Computed values

Calculations on GeSiO₄ [F4̄3m] with SevenNet-l3i5 (machine-learned potential) yield a formation energy from the elements of -2.1 eV/atom.
Calculations on Li₃Bi (lithium bismuthide) [P6₃/mmc] with HSE06@PBE yield a calculated bandgap of 0.8 eV. Measurements on Li3Bi (Fm-3m) find a band gap of 0.7 eV (thermal gap).
Calculations on Mg₃MnO₄ [C2/m] with r2SCAN meta-GGA yield a maximum site-projected spin moment of 4.160 Bohr magnetons.
With AM05, we obtain for SiC (silicon carbide) [Pmma] a density of states N(E) averaged over approximately EF ± 0.2 eV of 0.213 states/eV per atom and an average electron speed at the Fermi level of 7.784 10⁵ m/s.
With RPBE, we obtain for CoRh [P4/mmm] a volume of 13 Å³ per atom.
With DFT (PBEsol), we obtain for B1 calcium selenide (+1.5% strain applied along the [110] axis) a reciprocal of the direction-averaged inverse hole effective mass of 0.379 mₑ, a strain energy Es of 1.295 meV atom⁻¹ and a uniaxial normal stress (compression negative) of 1.131 GPa.
Calculations on In₃Te₄ [Fd3̄m] with DFT (PBEsol) yield a lowest optical-branch frequency at the BZ center (negative for an imaginary mode) of 16.62 cm⁻¹.
With PBE0, we obtain for Cu₂InGaTe₄ [I4̄] a calculated bandgap of 1.7 eV. Measurements on Cu2InGaTe4 (alloy, I-42d) find a band gap of 1.27 eV (film, optical absorption).
With DFT (PBEsol), we obtain for CuSe [Cmcm] (remark: doubtful: it includes the strain energy of another functional's geometry) a formation energy from the elements of -0.1 eV/atom. In experiments on CuSe (Cmcm), the formation enthalpy is -36.8 kJ/mol (β, 298 K).
With GFN1-xTB (tight binding), we obtain for NbWMo₂S₈ [Pmm2] a density of states N(E) averaged over approximately EF ± 0.4 eV of 0.319 states/eV per atom.
With DFT (PBE), we obtain for an ultrathin sheet of MoReS₂Se₂ (-1.6% in-plane biaxial strain) a density of states N(E) averaged over approximately EF ± 0.2 eV of 0.463 states/eV per atom, a strain energy Es of 5.287 meV atom⁻¹ and a mean in-plane stress (σxx + σyy)/2 (negative in compression) of -1.834 N/m.
With r2SCAN meta-GGA, we obtain for Ag₂CO₃ (silver carbonate) [C2/m] (at 7.5 GPa) a longest O–neighbour distance in the first coordination sphere of 1.289 Å and a ΔV/V0 of -10.36 %.
Calculations on YScGaN3 [P3m1] with r²SCAN+D3(BJ) yield a volume of 12 Å³ per atom.
With r2SCAN meta-GGA, we obtain for Pb₂ZrTiO₆ (PZT 50/50) [Pmm2] (Pmm2 starting configuration) a lowest optical-branch frequency at the BZ center (negative for an imaginary mode) of 30.29 cm⁻¹.
Calculations on CdZnSSe [P3m1] (-1.5% biaxial strain parallel to (0001)) with DFT (PBEsol) yield a strain energy Es of 3.225 meV atom⁻¹ and a mean in-plane stress σ∥ (positive = tensile) of -1.481 GPa.
Calculations on γ-HMnO₂ (at 16 GPa) with WC yield a calculated bandgap of 0.3 eV.